{"compound": "SrCa", "space_group": "Pmma", "method": "DFT (PBE)", "remark": "doubtful: it includes the strain energy of another functional's geometry", "heat of formation [eV atom⁻¹]": 0.02}
{"compound": "CrN3NbV", "space_group": "P-62c", "method": "DFT (PBE)", "heat of formation [eV atom⁻¹]": -0.89}
{"compound": "AlIn2N4Sc", "space_group": "Cm", "method": "DFT (PBE)", "heat of formation [eV atom⁻¹]": -0.62}
{"compound": "Si12Ta4TiZr", "space_group": "P2", "method": "RPBE", "remark": "doubtful: it includes the strain energy of another functional's geometry", "heat of formation [eV atom⁻¹]": -0.47}
{"compound": "BiCl4Cu", "space_group": "C2/m", "method": "DFT-LDA", "remark": "doubtful: it includes the strain energy of another functional's geometry", "heat of formation [eV atom⁻¹]": -0.86}
{"compound": "CdZnO2", "space_group": "P3m1", "method": "DFT-LDA", "remark": "doubtful: it includes the strain energy of another functional's geometry", "heat of formation [eV atom⁻¹]": -1.29}
{"compound": "CoCu3", "space_group": "Cmmm", "method": "AM05", "remark": "doubtful: it includes the strain energy of another functional's geometry", "heat of formation [eV atom⁻¹]": 0.13}
{"compound": "MoPtSi3W", "space_group": "Amm2", "method": "r2SCAN meta-GGA", "heat of formation [eV atom⁻¹]": -0.04}
{"compound": "LuY", "space_group": "R-3m", "method": "DFT (PBE)", "heat of formation [eV atom⁻¹]": 0.05}
{"compound": "Co4Hf3Ni2Si6", "space_group": "F222", "method": "PET-OMat-S (machine-learned potential)", "heat of formation [eV atom⁻¹]": -0.74}
{"compound": "willemite-II silicon nitride", "method": "DFT (PBEsol)", "heat of formation [eV atom⁻¹]": -1.18, "lab value": "Si3N4 (P63): formation enthalpy = -828 kJ/mol (powder, 298.15 K, fluorine combustion calorimetry)"}
{"compound": "Au3Ir3Mn2", "space_group": "P-4m2", "method": "PW91", "remark": "doubtful: it includes the strain energy of another functional's geometry", "heat of formation [eV atom⁻¹]": 0.13}
{"compound": "Al3In3N4P2", "space_group": "Amm2", "method": "r2SCAN+D3(BJ)", "remark": "doubtful: it includes the strain energy of another functional's geometry", "heat of formation [eV atom⁻¹]": -0.26}
{"compound": "Rb2As3", "space_group": "Fmmm", "method": "PET-OMat-S (machine-learned potential)", "heat of formation [eV atom⁻¹]": -0.41}
{"compound": "CoMnNiPd", "space_group": "P4mm", "method": "DFT (PBEsol)", "heat of formation [eV atom⁻¹]": 0.06}
{"compound": "Al2InN4Sc", "space_group": "P3m1", "method": "DFT-LDA", "heat of formation [eV atom⁻¹]": -1.31}